Within revPBE, WNb3 (space group P4/mmm, No. 123) ((100) biaxial strain, ε∥ = +1.6%, ε⊥ = 0) is found to have a theoretical energy gap of 0.00 eV.
Within PET-OMat-S (machine-learned potential), AlLaFe2O6 (space group R3, No. 146) (remark: without LO-TO splitting) is found to have a highest Γ-point phonon frequency of 664 cm^-1.
Within PBE, CoPd3GeSi3 (space group Pm, No. 6) (biaxially strained by +2% in the (001) plane) is found to have a cell volume per atom of 15.0 Å³ per atom.
Within PBEsol, RuCoNi2 (space group F-43m, No. 216) is found to have a net spin moment of 0.92 μB per atom.
A sheet of ordered W0.5Mo0.5S2 (in-plane εxx = εyy = +1.5%) was studied in TPSS, where its E_vac − E_CBM equals 4.25 eV.
FeIn2 (space group Fmmm, No. 69) was studied in LDA (VWN), where its net spin moment equals 0.00 μB per atom.
Within PBEsol, cubic strontium hafnium oxide (space group Pm-3m, No. 221) is found to have an a of 4.106 angstrom, a ρ_calc of 7.536 g cm⁻³ and an average nearest-neighbor distance of 2.223 angstrom. Measurements on it find a = 4.08 Å (E2_1 (perovskite type), listed as cubic, diffraction). Measurements on SrHfO3 (perovskite) find a density of 7.74 g/cm³ (from unit-cell volume).
rock-salt ZnS (space group Fm-3m) was studied in revPBE, where its cell volume per atom equals 16.9 Å³ per atom. When ZnS (4-layer polytype, P63mc) is measured, the volume is 19.81 Å³/atom (diffraction).
Within PBE, In2NAs (space group R3m, No. 160) ((11-20) biaxial strain, ε∥ = +3%, ε⊥ = 0) is found to have an electronic density of states near the Fermi level (within about 0.2 eV) of 0.221 states/eV per atom, a ΔE vs. the undeformed cell of 18.11 meV per atom and an average in-plane stress (tensile positive) of 4.069 GPa.
Within PBE, Al6P5N (space group P31m, No. 157) is found to have an average electron effective mass of 0.38 m0.
Within LDA, CsMn2P2 (space group I4/mmm, No. 139) (biaxially strained by +1.6% in the (001) plane) is found to have a net spin moment of 0.72 μB per atom.
WTiO4 (space group Cmmm) was studied in PBE, where its longest Ti bond length in the first coordination shell equals 2.022 angstrom.